First-principles data

r2SCAN+rVV10 predicts that tetragonal Be2GeS4 in I-42m has a compression modulus of 66 GPa.
DFT-r2SCAN predicts that orthorhombic BaInO in Pmma has a compression modulus of 55 GPa.
DFT-PBEsol gives PbSc3Te6 in C2/m a compression modulus of 30 GPa.
r2SCAN+U gives monoclinic La2CrO6 in C2/c a compression modulus of 109 GPa.
DFT-r2SCAN gives OsBeGe in I4mm a compression modulus of 229 GPa.
DFT-r2SCAN predicts that Ni7O8 in Fm-3m has a compression modulus of 194 GPa.
DFT-r2SCAN predicts that SrIrO3 in R-3 has a compression modulus of 138 GPa. As measured, SrIrO3 (Pnma) has a bulk modulus of 187.1 GPa.
r2SCAN+rVV10 gives cubic ZrIrBi in F-43m a compression modulus of 151 GPa.
DFT-r2SCAN gives monoclinic BAsO3 in Cc a compression modulus of 19 GPa.
DFT-r2SCAN gives VMn2Co3Ge3 in Pnma a compression modulus of 151 GPa.
r2SCAN+rVV10 gives cubic ZrSe2 in Fd-3m a compression modulus of 42 GPa.
DFT-r2SCAN gives monoclinic AlSnF5 in P21 a compression modulus of 40 GPa.
r2SCAN+D4 gives trigonal Hf3TeSe5 in P31m a compression modulus of 28 GPa.
r2SCAN+U gives SrPb2Zn3W2O12 in I41/acd a compression modulus of 124 GPa.
DFT-r2SCAN gives tetragonal BaZn2Ga2N4 in P42/m a compression modulus of 139 GPa.
DFT-r2SCAN gives tetragonal NaScSi in P4/nmm a compression modulus of 34 GPa.
DFT-r2SCAN predicts that ScZrNb2N4 in R-3m has a compression modulus of 280 GPa.
DFT-r2SCAN predicts that rhombohedral SnVO2 in R-3m has a compression modulus of 133 GPa.
DFT-r2SCAN predicts that LiV2O4 spinel has a compression modulus of 151 GPa.
DFT-r2SCAN predicts that triclinic V3SbO10 in P1 has a compression modulus of 124 GPa.
r2SCAN+rVV10 predicts that monoclinic KTlSe in P21/m has a compression modulus of 18 GPa.
r2SCAN+rVV10 predicts that monoclinic Lu2ZrS5 in C2/m has a compression modulus of 49 GPa.
r2SCAN+rVV10 gives triclinic (NO)(AsF6) in P1 a compression modulus of 23 GPa.
DFT-r2SCAN gives Li12Mg3Si4 in I-43d a compression modulus of 39 GPa.